Task: estimate the evGW0@PBEsol result for KClF2 in P63/mmc.
Answer: computed direct band gap 8.356 eV

Q: What does WC give for KInO2 in P63/mmc?
A: The computed direct band gap is 2.301 eV.

Q: What does DFT-HSE06 give for Ni2CuAl3 in Cmmm (at p = 20 GPa)?
A: The DOS within ~0.2 eV of E_F is 0.194 states/eV per atom.

Q: What does DFT-r2SCAN give for Na2MgZrSe4 in P2/m ((010)-plane biaxial strain: +1%, cell clamped out of plane)?
A: The computed energy band gap is 1.03 eV.

Q: What does r2SCANh give for Mn2RuC6N6 in P-31m (remark: not the ground state)?
A: The magnetic moment per atom is 0.67 μB/atom.

Task: estimate the DFT-r2SCAN result for AuAg4 in I4/m (at 10 GPa).
Answer: DOS within ~0.2 eV of E_F 0.240 states/eV per atom

Q: What does DFT-PBEsol give for ZnHfN2 in R-3m?
A: The hole conductivity effective mass (directional harmonic mean) is 0.486 mₑ, the C11 is 296.0 GPa, the C12 is 80.59 GPa, the C13 is 98.77 GPa and the C33 is 495.7 GPa.

Task: estimate the optB88-vdW result for CsBiS2 in R3m.
Answer: hole conductivity effective mass (directional harmonic mean) 1.454 mₑ

Task: estimate the r2SCAN+D3(BJ) result for magnesium metagermanate in Cmcm (using the MgSiO3 cell parameters).
Answer: computed direct band gap 5.039 eV
Experimentally, unstrained MgGeO3 (Pbca) has an optical gap of 5.68 eV (polycrystal, 295 K, diffuse reflectance).

Q: What does HSE06+D3(BJ) give for Hf2ThO3I6 in Cm?
A: The computed energy band gap is 1.92 eV.

Q: What does DFT-HSE06 give for SrAlPt2Sn in I-4m2 (remark: doubtful: it includes the strain energy of another functional's geometry)?
A: The formation enthalpy is -0.91 eV atom⁻¹.

Q: What does DFT-PBEsol give for TiRhCu in C2/c (under biaxial strain of +4.5% in the (010) plane)?
A: The atomic volume is 14.4 A^3/atom.

Q: What does DFT (LDA) give for Pb2HgO2I2 in C2/m (remark: without LO-TO splitting)?
A: The ω_max(Γ) is 503 cm^-1.

Task: estimate the DFT-r2SCAN result for BeCd3Se2Te2 in Pmm2.
Answer: electron effective mass m* 0.13 mₑ

Q: What does DFT-HSE06 give for SnTe in Pnma?
A: The computed direct band gap is 0.984 eV.
Measurements on SnTe (Fm-3m) find a band gap of 0.3 eV (0 K).

Task: estimate the optB88-vdW result for lithium superoxide in Immm.
Answer: computed energy band gap 0.00 eV